First-principles data

## HfV (space group P-6m2, hexagonal), P = 10 GPa
PBEsol results
volume: 17 A^3/atom

## NaBaZrBiO6 (space group F-43m, cubic), +1.2% biaxial strain parallel to (001)
PBE results
volume: 15 A^3/atom

## NaLiBa2Pd2H6 (space group P-3m1)
revPBE results
volume: 16 A^3/atom

## ordered Sn0.5Ge0.5 (space group P6_3mc, hexagonal), +2.4% [0001] uniaxial strain
GFN1-xTB (tight binding) results
volume: 29 A^3/atom

## ordered W0.6Mo0.4N (space group Cm, monoclinic), -1% biaxial strain parallel to (100)
r²SCAN results
volume: 10 A^3/atom

## Pb3HfNb2O9 (space group Cmmm, orthorhombic), -2% biaxial strain parallel to (001)
WC results
volume: 13 A^3/atom

## LuCo3P2 (space group P6/mmm, hexagonal)
PBE results
volume: 13 A^3/atom

## TiV2 (space group Fd-3m, cubic), -1.5% [111] uniaxial strain
PET-OMat-S (machine-learned potential) results
volume: 15 A^3/atom

## Ba2ZnBi2 (space group Ibam), -1.5% biaxial strain in the (010) plane
PBEsol+D3(BJ) results
volume: 34 A^3/atom
lab value: unstrained Ba2ZnBi2 (Ibam): volume 36.96 Å³/atom (200 K, diffraction)

## InTe (space group Fm-3m), -2% uniaxial strain along [001]
PET-OMat-S (machine-learned potential) results
volume: 31 A^3/atom
lab value: unstrained InTe (Fm-3m): volume 29.22 Å³/atom (diffraction)

## ScRuFe2O6 (space group R3, rhombohedral)
PBE results
remark: doubtful
volume: 11 A^3/atom

## CsAuBr2Cl (space group Cm, monoclinic)
PBEsol results
volume: 32 A^3/atom